GeTe2 (P3m1, no. 156)
functional: r2SCAN+D4
total magnetic moment per atom: 0.0 Bohr magnetons per atom

CsBa2ReO6 (cesium barium rhenium oxide) (P21/c, no. 14)
functional: r2SCAN
calculated band-gap energy: 2.4 eV

kagome Fe3Sn2, hydrogen interstitial defect
functional: r2SCAN
change in total magnetic moment of the cell on adding one H atom: -0.40 μ_B
decrease in total magnetic moment on adding one H atom: 0.40 μ_B

double perovskite Ba2ScTaO6, (210) facet
functional: r2SCAN
surface energy per unit area: 1.4 J/m^2

InAsTe3 (P21/m, no. 11), (001) facet
functional: r2SCAN+rVV10
surface energy per unit area: 0.2 J/m^2

alpha-Si3N4 (P31c)
functional: HSE06
calculated Eg (direct): 6.21 eV
observed: optical gap 5.6 eV (powder, diffuse reflectance edge)

La4Ir2O9 (lanthanum iridium oxide) (P321, no. 150), (10-10) facet
functional: r2SCAN
vacuum work function: 4.3 eV

Mg-Ti-Pd compound MgTiPd2 (Fm-3m, no. 225), (110) facet
functional: r2SCAN
vacuum work function: 4.1 eV